Simulation summary

Calculations on Sr3As2P [P-62m] with HSE06 hybrid DFT yield a density of 4.099 g/cm³, a mean distance to the nearest neighbour of 2.784 Å, a lattice constant a of 8.217 Å, a lattice constant c of 6.148 Å and a mean distance from Sr to its 6 nearest neighbours of 3.163 Å.

With r2SCAN meta-GGA, we obtain for a Cl substitutional on Se (site 1 of 4) in magnesium cadmium selenide MgCd3Se4 [P3m1] (1 of 16 replaced) a lattice constant a of 4.327 Å, a lattice constant c of 14.11 Å, a mean distance from the doped site to its 4 nearest neighbours of 2.791 Å and a change in volume per atom of 1.307 %.

Calculations on an intermetallic TiV2Mo(110) slab [F-43m] (4.3 Å thick film) with r2SCAN meta-GGA yield a work function of 4.45 eV.

With r2SCAN meta-GGA, we obtain for an intermetallic Sc5Ir4In(110) slab [P4/mmm] (8.8 Å thick film) a work function of 3.97 eV.

Calculations on an intermetallic La5Ag4Cu(101) slab [P4/mmm] (14.5 Å thick film) with HSE06 hybrid DFT (remark: doubtful: it includes the strain energy of another functional's geometry) yield a surface energy of 0.93 J/m².

Calculations on an intermetallic LuPb2(101) slab [I4/mmm] (7.3 Å thick film) with r2SCAN meta-GGA yield a calculated band gap of 0.00 eV.

With r2SCAN meta-GGA, we obtain for the (010) face of vanadium selenide V3Se4 [C2/m] (6.7 Å thick film) (remark: not the ground state) a largest spin moment on one atom of 2.408 μB.

Calculations on a neutral N vacancy (site 2 of 4) in Hf3Zr2CN4 [R3m] (30-atom cell, from the pure elements) with SOGGA (remark: doubtful: it includes the strain energy of another functional's geometry) yield a formation energy of 3.36 eV.

Calculations on Ti2N2S [Cmc21] with r2SCAN meta-GGA yield a formation energy of -1.47 eV per atom.

With r2SCAN meta-GGA, we obtain for Ir2AgZn9 [P4/mmm] a lattice constant a of 3.825 Å and a lattice constant c of 11.47 Å.

Calculations on the neutral Ge vacancy (site 2 of 4) in SnGe4S2Se3 [R3m] (40-atom supercell, elemental reference states) with r2SCAN meta-GGA (remark: doubtful: it relaxed to a cell whose proportions differ from the given one's by over 8%) yield a formation energy of 0.25 eV.

With HSE06 hybrid DFT, we obtain for a (010) film of nickel gallium phosphide Ni2GaP (≈8-Å-thick layer, indices in the ordered crystal's lattice basis) a work function of 4.79 eV.

With DFT-LDA, we obtain for the neutral Al vacancy in cesium aluminum chloride CsAlCl4 [Pnma] (24 atoms/cell) a net spin moment of the cell of 1.002 μB and a largest spin moment on one atom of 0.365 μB.

Calculations on neutral Y on the Al site in intermetallic Y3IrPd2Al3 [P31m] (27-atom supercell, elemental reference states) with r2SCAN meta-GGA yield a formation energy of 1.25 eV.

Calculations on a (11-20) film of palladium gold tin antimonide PdAuSnSb (~8 Å thick, outermost Sn replaced by In) with HSE06 hybrid DFT yield a work function of 4.47 eV.

With r2SCAN meta-GGA, we obtain for a sheet of GeTe [P3m1] (2 layers) a calculated band gap of 1.06 eV. When bulk GeTe (amorphous) is measured, the optical gap is 0.52 eV (298 K, photon energy where absorption coefficient is 100 cm-1).

With DFT-LDA, we obtain for a Ga2BN3(100) slab [Imm2] (8.8 Å thick film) a surface energy of 1.74 J/m².

Calculations on inverse spinel TiCo2O4 [Imma] with r2SCAN+rVV10 (remark: not the ground state) yield a largest spin moment on one atom of 2.629 μB. Experimentally, TiCo2O4 (alloy, Fd-3m) has an ordered moment of 2.11 μB (for Co, 1.6 K, neutron powder diffraction).

Calculations on substitutional Co (site 1 of 2) in graphite (C) [P63/mmc] (dopant: Co, 6.25%) with rev-vdW-DF2 yield a reflectance at 589 nm of 22.62 % and a refractive index at 589 nm of 1.979.

Calculations on a neutral Y vacancy (site 1 of 2) in Y3Sc2InN6 [P-3m1] (48-atom cell, from the pure elements) with r2SCAN+D3(BJ)-ATM yield a formation energy of 9.60 eV.

Calculations on a Sc2PAs(11-20) slab [P63/mmc] (9.4 Å thick film) with GGA-PBEsol yield a surface energy of 1.53 J/m².

With GGA-PBEsol, we obtain for an intermetallic LaIrAuGa2(100) slab [P4/nmm] (8.6 Å thick film) a density of states within about 0.2 eV of the Fermi level of 0.562 states/eV per atom.

With HSE06 hybrid DFT, we obtain for a Be substitutional on As (6-fold site) in monoclinic As2Te3 (1 of 12 replaced) a calculated widest gap near the Fermi level of 0.754 eV and a calculated gap between filled and empty levels of 0.000 eV. As measured, undoped As2Te3 (monoclinic, C2/m) has a band gap of 1.0 eV (0 K).

Calculations on the neutral Te vacancy in CdHgSeTe [R3m] (28-atom supercell, elemental reference states) with GGA-PBEsol yield a formation energy of 1.74 eV.

With HSE06 hybrid DFT, we obtain for the scandium antimonide ScSb [P63/mmc] a calculated band gap of 0.00 eV.

With r2SCAN meta-GGA, we obtain for an Al2BAs3(100) slab [I-4m2] (5.6 Å thick film) a surface energy of 0.90 J/m².

With r2SCAN meta-GGA, we obtain for HgZnSeTe [C2] a density of 6.824 g/cm³, a mean distance to the nearest neighbour of 2.568 Å, a lattice constant a of 25.01 Å, a lattice constant b of 6.149 Å, a lattice constant c of 6.167 Å and a β of the conventional cell of 104.1 °.

Calculations on the (001) surface of Pd2Al [Pnma] (3.9 Å film) with HSE06 hybrid DFT (remark: doubtful) yield a density of states within about 0.2 eV of the Fermi level of 0.311 states/eV per atom.

Calculations on the copper zirconium antimonide CuZr2Sb3 [P-4m2] with rSCAN yield a density of states within about 0.4 eV of the Fermi level of 0.505 states/eV per atom.

With SevenNet-0 (machine-learned potential), we obtain for the nickel antimonide NiSb2 [Pa-3] a formation energy of -0.22 eV per atom. When NiSb2 (ε, Pnnm) is measured, the formation enthalpy is -74.1 kJ/mol, or -0.256 eV/atom.

Calculations on a Cd substitutional on In in intermetallic Mg2HfIn [P4/mmm] (1 of 8 replaced) with SevenNet-0 (machine-learned potential) yield a substitution energy of 0.36 eV.

Calculations on intermetallic NbV2W3Mo6 [Cmmm] with GGA-PBEsol yield a lowest optical phonon at the zone centre (negative if imaginary) of 104.4 cm⁻¹.